First-principles data

crystal  symmetry  case  theory  remark  result  observed
monoclinic NbTe3Se8  #12  -  rVV10  -  formation energy from the elements -0.15 eV atom⁻¹  -
tetragonal MnFeSe2  #115  -  HSE06  doubtful: it includes the strain energy of another functional's geometry  formation energy from the elements -0.21 eV atom⁻¹  -
monoclinic K2AgTlI4  #10  -  PBEsol  -  bulk modulus 14 GPa  -
rhombohedral ZrSHCl  #160  uniaxially strained by +2.4% along [1-100]  rVV10  without LO-TO splitting  maximum zone-center phonon frequency (no LO-TO splitting) 1292 cm⁻¹  -
tetragonal AlHfZn  #107  -  HSE06  -  formation energy from the elements -0.21 eV atom⁻¹  -
tetragonal ordered Sr0.5Ca0.5Si2  #119  -  r2SCAN+SOC  -  density of electronic states g(E) within roughly 0.2 eV on either side of the Fermi level 0.271 states/eV per atom  -
tetragonal Rb2CdF2I2  #139  -1.5% equibiaxial strain in (001)  PBEsol+D3(BJ)  -  mean atomic volume 25.5 Å³ per atom  -
monoclinic Rb2Cd2SnTe4  #12  -  PBEsol  without LO-TO splitting  maximum zone-center phonon frequency (no LO-TO splitting) 161 cm⁻¹  -
orthorhombic ZnGaPO  #29  -  SevenNet-l3i5 (machine-learned potential)  without LO-TO splitting  maximum zone-center phonon frequency (no LO-TO splitting) 439 cm⁻¹  -
monoclinic Ir2CoNi  #12  -  HSE06  -  density of electronic states g(E) within roughly 0.2 eV on either side of the Fermi level 0.405 states/eV per atom; spin polarisation near the Fermi level -23.64 %; largest local spin magnetic moment μ_spin 2.396 μB  -
HfTa3In8  I4/mmm  -  MACE-MPA-0 (machine-learned potential)  -  bulk modulus 102 GPa  -
monoclinic InSbF6  #12  -  LDA  doubtful: it includes the strain energy of another functional's geometry  formation energy from the elements -2.51 eV atom⁻¹  -
AgAl4Si  P4/mmm  -  PET-OMat-S (machine-learned potential)  -  elastic tensor component C44 30.98 GPa; VRH Poisson's ratio 0.356; speed of sound (longitudinal, polycrystalline) 5.503 km s⁻¹; polycrystalline shear wave velocity 2.605 km s⁻¹; Debye characteristic temperature from elastic data 330.1 K  -
alpha-KHF2  I4/mcm  -  PBEsol  -  total (electronic + ionic) dielectric constant 6.4  -
In5PAs4  I-4m2  -1.2% biaxial strain in the (001) plane  SOGGA11  without LO-TO splitting  maximum zone-center phonon frequency (no LO-TO splitting) 298 cm⁻¹  -
trigonal ordered Sc0.25Al0.75N  #156  -  DSH  -  theoretical Eg (direct) 5.028 eV  -
trigonal Sn2CdS2Se  #156  -  PBEsol  -  lowest zone-centre optic mode frequency (negative when imaginary) 55.59 cm⁻¹  -
ZrHf3N4  I4/mmm  on the lattice of ZrTi3N4  HSEsol  -  theoretical band gap 0.00 eV  -
monoclinic BaPbO3  #12  using the SrPbO3 cell parameters  PBEsol  -  theoretical Eg (direct) 1.254 eV  -
trigonal Rh3PdGa2  #164  -  r2SCAN  -  density 11.03 g cm⁻³; avg. NN distance rNN 2.557 Å; lattice constant a 4.277 Å; c-axis lattice parameter 5.269 Å; avg. NN distance at the Pd site (14 neighbors) 2.788 Å  -
monoclinic VSeTe  #12  -  BEEF-vdW  -  total magnetic moment per atom 0.27 μ_B/atom  -
Ti6IrSb  Pm-3  -  PET-OMat-S (machine-learned potential)  -  bulk modulus 138 GPa  -
thortveitite-type Sc2Si2O7  -  uniaxially strained by -0.5% along [001]  r2SCAN  -  lattice constant a 6.521 Å; b lattice parameter 8.517 Å; c-axis lattice parameter 4.665 Å; density 3.392 g cm⁻³; avg. NN distance rNN 1.708 Å; shortest Si–neighbor distance in the first coordination shell 1.610 Å  Sc2Si2O7 (C2/m): a = 6.505, b = 8.501, c = 4.68 Å (295 K, powder X-ray diffraction, on the paper's own axes); unstrained Sc2Si2O7 (C2/m): density = 3.39 g/cm³
Zn4Se3Te  Pmm2  +5.4% shear strain between [100] and [001]  TASK  -  theoretical Eg (direct) 2.191 eV  -